When Ga2SeTe2 in Imm2 is calculated with M06, the calculated direct gap E_g,dir is 2.579 eV. In the lab, Ga2SeTe2 (defect zincblende with ordered vacancy planes, F-43m) shows a band gap of 1.22 eV (optical transmission and reflectance). When C7H3ClN2O2 in P-1 (+0.8% strain applied along the [010] axis) is calculated with DD-RSH-CAM, the calculated direct gap E_g,dir is 5.800 eV. We ran PBEsol on Ba2Lu2O5 in P4/mmm and found that its volume is 17 Å^3/atom. When Ru2Ge3 in R-3c (under biaxial strain of +0.5% in the (10-10) plane) is calculated with MACE-MPA-0 (machine-learned potential), the total energy per atom referenced to zero strain is 0.550 meV/atom and the average in-plane stress (tensile positive) is 1.044 GPa. We ran EAM (force field) on Ni2Mg in Pnma (remark: without LO-TO splitting) and found that its highest Γ-point phonon frequency is 377 1/cm. We ran RS-DDH on CdSr2O2I2 in C2/m (keeping the Sr2ZnO2I2 lattice) and found that its calculated direct gap E_g,dir is 5.022 eV. We ran HSE06+D3 on Sn3CdO4 in I4mm (pressurized to 6 GPa) and found that its calculated direct gap E_g,dir is 1.605 eV. We ran SOGGA on Ga4Co3Pt in R3 (ferromagnetically ordered) (remark: doubtful: it includes the strain energy of another functional's geometry) and found that its formation energy from the elements is -0.4 eV atom⁻¹. When Ir4V2Ti2ScY in C222 (under biaxial strain of -3% in the (001) plane) is calculated with PBEsol, the density of states within about 0.2 eV of the Fermi energy is 0.660 states/eV per atom, the total energy per atom referenced to zero strain is 25.32 meV/atom and the average in-plane stress (tensile positive) is -7.618 GPa. We ran r²SCAN on Bi4Cd4Sr3BaS2 in Amm2 (pressurized to 3 GPa) (remark: doubtful) and found that its density of states within about 0.4 eV of the Fermi energy is 0.276 states/eV per atom. We ran MACE-MPA-0 (machine-learned potential) on CrZr4S4 in I4/m and found that its wavenumber of the lowest-lying optical phonon at the Brillouin zone centre (negative if imaginary) is 83.70 1/cm. We ran r²SCAN+rVV10 on MoCu2Se4 in I-42m (applied [100]–[001] shear of +1.2%) and found that its median ħω of optical transitions is 3.434 eV, its total energy per atom referenced to zero strain is 0.134 meV/atom and its shearing stress is 0.148 GPa. We ran PET-MAD-S 1.6 (machine-learned potential) on Sr6AsP2At3 in C2/m (-2% strain applied along the [100] axis) and found that its volume is 37 Å^3/atom. When Nb3Ni2Si3Ge in Cm is calculated with r²SCAN-L, the density of states within about 0.2 eV of the Fermi energy is 0.516 states/eV per atom. We ran PBEsol on TaYN2 in P3m1 (P3m1-type order, 38% pairs of dissimilar atoms) and found that its calculated electronic band gap is 0.0 eV. We ran r²SCAN on PbHfO4 in Cmmm and found that its calculated direct gap E_g,dir is 1.410 eV. We ran HSE06 on CsOsF6 (caesium hexafluoroosmate(V)) in R-3m (+0.5% strain applied along the [1-100] axis) (remark: doubtful) and found that its hole effective mass (harmonic mean over directions) is 8.511 m_e. When orthorhombic tritantalum pentanitride (-1.5% strain applied along the [100] axis) is calculated with PBEsol, the total energy per atom referenced to zero strain is 2.435 meV/atom and the uniaxial stress (+ tensile, − compressive) is -3.965 GPa. When C14H8S2 in P21/c is calculated with HSE06+D3, the smallest first-neighbour distance of sulfur is 1.712 angstrom and the longest S–neighbour distance in the first coordination sphere is 1.718 angstrom. We ran PBEsol on xenotime-type lutetium orthoarsenate and found that its absorption edge at α = 10 μm⁻¹ is 4.872 eV, its optical reflectance for 589 nm light is 11.78 %, its n(589 nm) is 2.045, its optical extinction coefficient at a wavelength of 589 nm is 0.000, its n(193 nm) is 2.374 and its optical extinction coefficient at a wavelength of 193 nm is 0.462. We ran PBEsol+DMFT on Fe3CoS6 in R-3 and found that its largest persistent d-electron local moment in the paramagnet is 0.669 Bohr magnetons, its max. d-shell μ_inst is 1.732 Bohr magnetons and its quasiparticle mass enhancement is 1.638. When Sb2Au2Sn in P3m1 is calculated with PET-MAD-S 1.6 (machine-learned potential) (remark: without LO-TO splitting), the highest Γ-point phonon frequency is 130 1/cm. When MoPO5 in C2/c is calculated with HSE06, the magnetization M is 0.1 μB per atom. When CrNbMo2W2C6 in Cm ((001) plane strained biaxially by -3.6%, remaining dimensions unchanged) is calculated with TASK, the calculated electronic band gap is 0.0 eV. When B3AlNAs3 in P3m1 is calculated with r²SCAN, the crystallographic density D_x is 4.491 g/cm³, the avg. NN distance r_NN is 1.958 angstrom, the lattice parameter a is 3.346 angstrom, the unit-cell edge length c is 11.37 angstrom and the mean first-shell distance at the B site is 1.983 angstrom. When Ga2Li2SiS6 in Cc is calculated with LDA, the calculated electronic band gap is 2.4 eV. When ZnLiNaO2 in P3m1 (-3.6% strain applied along the [0001] axis) is calculated with TASK, the calculated electronic band gap is 3.4 eV. We ran r²SCAN on CuGe4Se3Te2 in I4mm and found that its crystallographic density D_x is 6.048 g/cm³, its avg. NN distance r_NN is 2.604 angstrom, its lattice parameter a is 3.996 angstrom, its unit-cell edge length c is 29.09 angstrom and its ⟨d_NN⟩ (Cu site, 6-fold coordination) is 2.799 angstrom. When cubic Laves phase YCo2 in Fd-3m is calculated with PBEsol, the magnetization M is 0.6 μB per atom. Experimentally, YCo2 (amorphous) has a saturation moment per atom of 1.07 μB (approximate, moment per Co atom). When YPd2Ge2 in I4/mmm is calculated with r²SCAN-L, the density of states within about 0.2 eV of the Fermi energy is 0.524 states/eV per atom. We ran HSE06 on Zr4CoN5 in I4/m (opposite spins on successive (101) layers) and found that its density of states within about 0.4 eV of the Fermi energy is 0.166 states/eV per atom, its largest atomic spin magnetic moment is 2.149 Bohr magnetons and its total energy with respect to the ferromagnetically initialised solution is -12.66 meV per Co atom. When Ti4MoRu3 in P4/mmm is calculated with PET-OMat-S (machine-learned potential), the bulk modulus B is 198 GPa.